With DFT (PBE), we obtain for Al3In3AsPSb4 (space group Cm, no. 8) a mean As–neighbor distance (4 nearest neighbors) of 2.629 angstrom and a mean P–neighbor distance (4 nearest neighbors) of 2.558 angstrom. Calculations on PbZrSr2O6 (space group Fm-3m, no. 225) with DFT (PBEsol) yield a ΔH_f of -2.55 eV per atom. Calculations on the (0001) facet of alpha-Ti (t_film = 6.8 Å) with DFT-LDA yield a density of states N(E) averaged over approximately E_F ± 0.2 eV of 1.949 states/eV per atom. With DFT (PBE), we obtain for a chlorine dopant on a tellurium site (Cl_Te) (next to 1 Al and 2 In) in a sheet of Al2In2Se3Te3 (1-in-6 replacement) a calculated electronic gap between occupied and empty levels of 0.000 eV. With DFT-LDA, we obtain for ScInN2 (space group C2/m) a θ_D from elastic constants of 621.3 K. Calculations on phase V Na2SO4 with DFT (PBE) yield a one-third of the trace of the high-frequency dielectric tensor of 2.227 and a directionally averaged long-wavelength refractive index of 1.492. In experiments on it, the refractive index is 1.477 (at 589 nm, 293 K). Calculations on a neutral vacancy on the oxygen sublattice (V_O) (4-fold site) in ordered Sn0.5Si0.5O2 (space group Cmmm, no. 65) (24-atom cell, μ_i = μ_i(pure element)) with DFT (PBE) yield an E_form of 3.22 eV. With r2SCAN meta-GGA, we obtain for SnGe2S2O4 (space group P1) a ΔH_f of -1.23 eV per atom. Calculations on a germanium dopant on a silicon site (Ge_Si) (site 2 of 3) in Si5C (space group I-4m2, no. 119) (1-in-45 replacement) with WC yield a density of states N(E) averaged over approximately E_F ± 0.4 eV of 0.105 states/eV per atom. With DFT (PBEsol), we obtain for the (10-11) surface of Ba2P (space group R-3m) (3.9 Å film) a calculated band-gap energy of 0.00 eV. With DFT (PBEsol), we obtain for Al substituting for Ge (site 2 of 4) in Ge2SiN4 (space group Pm) (1 in 8) (remark: doubtful) a net spin magnetisation per cell of 0.131 Bohr magnetons and a largest single-site spin moment (m_max) of 0.059 Bohr magnetons. Calculations on VRe2TaO8 (space group Cmmm) with DFT (PBE) yield a density of states N(E) averaged over approximately E_F ± 0.4 eV of 0.415 states/eV per atom, a near-E_F spin polarization of 10.77 % and a largest single-site spin moment (m_max) of 1.169 Bohr magnetons. Calculations on a neutral vacancy on the cadmium sublattice (V_Cd) in cadmium thiogallate (Ga2CdS4) (calculated in a cell of 35 atoms) with DFT (PBE) yield a net spin magnetisation per cell of 2 Bohr magnetons and a largest single-site spin moment (m_max) of 0.199 Bohr magnetons. With DFT (PBEsol), we obtain for Nb2AsP (space group Pc) (remark: doubtful: it includes the strain energy of another functional's geometry) a ΔH_f of -0.89 eV per atom. Calculations on the (110) facet of SnCuAu2 (space group P4mm, no. 99) (t_film = 7.5 Å) with DFT (PBE) (remark: doubtful: it includes the strain energy of another functional's geometry) yield a surface formation energy of 0.62 J/m². With DFT-LDA, we obtain for a lead dopant on an indium site (Pb_In) in Na3InO2 (space group Pmmm, no. 47) (1-in-4 replacement) a density of states N(E) averaged over approximately E_F ± 0.4 eV of 0.237 states/eV per atom. With r2SCAN meta-GGA, we obtain for a slab model of the (001) surface of HfC (~12 Å thick, outermost Hf replaced by Nb) a work function of 3.63 eV. Calculations on a sheet of PbSiAs2 (space group R3m) (2 layers) with optB86b-vdW (remark: doubtful) yield a work function of 3.85 eV. With r2SCAN meta-GGA, we obtain for a magnesium dopant on a scandium site (Mg_Sc) in Ti2Sc2O7 (space group C2/m, no. 12) (Mg doping level: 16.7%) a net spin magnetisation per cell of 0.999 Bohr magnetons and a largest single-site spin moment (m_max) of 0.140 Bohr magnetons. With DFT-LDA, we obtain for KAlF4 (space group I-4m2) (remark: doubtful: it includes the strain energy of another functional's geometry) a ΔH_f of -3.39 eV per atom. With LDA (VWN), we obtain for a two-dimensional (2D) nanosheet of MoSSe (space group P63mc, no. 186) (thickness 1 layer) a calculated direct gap E_g,dir of 1.679 eV. With HSE03, we obtain for the (111) facet of Cu2O (space group Pn-3m, no. 224) (t_film = 12.5 Å) a calculated band-gap energy of 1.51 eV. Measurements on bulk Cu2O (Pn-3m) find a band gap of 2.0 eV (bulk). Calculations on a slab model of the (110) surface of VIr (approximately 8 Å thick) with r2SCAN meta-GGA yield a calculated band-gap energy of 0.00 eV. With DFT (PBE), we obtain for BaLi2Si (space group Pmmn, no. 59) a volume of 24.9 Å3/atom. When it is measured, the volume is 25.00 Å³/atom (diffraction). Calculations on Al2GaB2N5 (space group R3m, no. 160) with DFT (PBEsol) yield a calculated widest DOS gap near the Fermi level E_F of 2.571 eV and a calculated electronic gap between occupied and empty levels of 2.571 eV. With HSE06@PBE, we obtain for a slab model of the (0001) surface of AlN (approximately 15 Å thick) a valence band maximum below the vacuum level of 6.03 eV. With GFN1-xTB (tight binding), we obtain for Al3GaAs4 (space group P-43m) an isotropic shear modulus μ (Hill approximation) of 28.26 GPa, an E_Hill of 73.98 GPa, an excess enthalpy over a mechanical mixture of F-43m GaAs and F-43m AlAs of -22.50 meV per atom, an isotropic Poisson ratio (VRH) of 0.309, a Vickers hardness H_V from an empirical formula of 4.267 GPa and a polycrystalline longitudinal sound velocity of 4.931 km/s. With DFT (PBE), we obtain for Nb2Ta2C3 (space group Cm, no. 8) a density of states N(E) averaged over approximately E_F ± 0.4 eV of 0.350 states/eV per atom. With HSE06@PBE, we obtain for the (0001) facet of corundum-type In2O3 (t_film = 12.3 Å) a calculated direct gap E_g,dir of 2.683 eV. Experiment gives bulk In2O3 (Ia-3) an optical gap of 3.7 eV (roughly, the onset of strong absorption, above a weak onset, at an unstated temperature). Calculations on CdPbCs2Br3Cl3 (space group Pmmm, no. 47) with DFT (PBEsol) yield an effective mass of electrons of 0.33 mₑ. Calculations on the (110) facet of zinc blende AlAs (space group F-43m, no. 216) (t_film = 8.0 Å) with HSEsol yield a calculated band-gap energy of 1.82 eV. Experiment gives bulk AlAs (F-43m) a band gap of 2.16 eV. With PBE+D3(BJ), we obtain for a sheet of W3S5Se (space group Cm) (1 layer) (remark: doubtful) a valence band maximum below the vacuum level of 5.42 eV.